Simulation summary

| Compound | Symmetry | System | Functional | Remark | Result | experiment |
|---|---|---|---|---|---|---|
| PbMg₂S₃ | No. 156 | - | LDA | - | theoretical band-gap energy 1.28 eV | - |
| In₃BP₂As₂ | No. 35 | - | r2SCAN | - | harmonic mean of the directional hole effective masses 0.433 m₀ | - |
| AlB2-type CrB₂ | - | +1% uniaxial strain along [0001], other dimensions held | PBEsol | - | average nearest-neighbor distance 1.902 Å; distance from boron to the closest atom in its first coordination shell 1.725 Å; distance from boron to the furthest atom in its first coordination sphere 1.725 Å | - |
| BaMgTe₂ | No. 123 | - | LDA | - | E_f -1.07 eV per atom | - |
| BeMg₂Te₃ | No. 36 | - | mBJ | - | theoretical smallest valence-to-conduction band gap at the same k-point 3.524 eV | - |
| TaNi₆Cd | No. 123 | -1% biaxial strain in the (001) plane | r2SCAN | - | ε_⊥ (normal to the (001) plane) 1.237 % | - |
| A15 V₃Co | - | +2% biaxial strain in the (110) plane, other dimensions held | r2SCAN+rVV10 | - | density of states within about 0.2 eV of the Fermi energy 0.671 states/eV per atom; elastic strain energy 15.66 meV per atom; ⟨σ_∥⟩ (tension positive) 9.851 GPa | - |
| Mn3NP | Cmcm | spins ferromagnetic | HSE12 | - | net spin moment 2.60 Bohr magnetons per atom | - |
| KBe₂BO₃F₂ | No. 155 | started as C2 | HSE06 | - | theoretical smallest valence-to-conduction band gap at the same k-point 8.201 eV | optical gap 8.45 eV (UV absorption edge) |
| chalcopyrite AgAlTe₂ | - | -3% biaxial strain in the (100) plane | r2SCAN-L | - | electron effective mass m* 0.15 m₀ | - |
| TeP2 | P-3m1 | at 1 GPa | HSE06+D3(BJ) | - | theoretical band-gap energy 0.00 eV | - |
| Sr₆N₂BiAs | No. 225 | - | PBEsol | doubtful: the gap is so narrow that the bands may be inverted | electron effective mass m* 0.19 m₀ | - |
| Ti₂Pt₂InSb | No. 122 | +1.2% biaxial strain in the (001) plane | PBEsol | - | volume 19.7 Å3/atom | - |
| CrWCo₁₀ | No. 8 | - | mBEEF | doubtful: it includes the strain energy of another functional's geometry | E_f 0.12 eV per atom | - |
| CIP | No. 59 | - | rev-vdW-DF2 | - | theoretical smallest valence-to-conduction band gap at the same k-point 2.704 eV | - |
| Co₃PtCu₃ | No. 44 | - | EAM (force field) | - | polycrystalline shear modulus in the Voigt-Reuss-Hill approximation 55.56 GPa; Young's modulus (Voigt–Reuss–Hill average) 149.8 GPa; Poisson's ratio from the Hill-averaged bulk and shear moduli 0.348; longitudinal sound velocity v_l (polycrystalline) 4.573 km s⁻¹; polycrystalline transverse sound velocity 2.205 km s⁻¹; Debye temperature from elastic constants 325.3 K | - |
| NaMg₂AlSeS₃ | No. 8 | +1% biaxial strain in the (010) plane | r2SCAN | - | electron effective mass m* 0.29 m₀ | - |
| RhCu₂Al₄ | No. 65 | -2% biaxial strain in the (001) plane | PET-OMat-S (machine-learned potential) | - | elastic strain energy 10.40 meV per atom; ⟨σ_∥⟩ (tension positive) -5.952 GPa | - |
| MgLaAgSi₂ | No. 119 | - | r2SCAN | - | E_f -0.52 eV per atom | - |
| L12 YPt₃ | No. 221 | - | rev-vdW-DF2 | - | density of states within about 0.2 eV of the Fermi energy 0.757 states/eV per atom | - |
| Mg₂Zn₂S₃Te | No. 47 | - | PBEsol | - | theoretical band-gap energy 0.00 eV | - |
| Al₅PAs₂Sb₂ | No. 119 | - | WC | - | harmonic mean of the directional hole effective masses 0.214 m₀ | - |
| MnFe₆Pt | No. 25 | - | PBEsol | - | volume 11.7 Å3/atom | - |
| LaIr₂Ga₂ | No. 129 | - | HSEsol | - | theoretical band-gap energy 0.00 eV | - |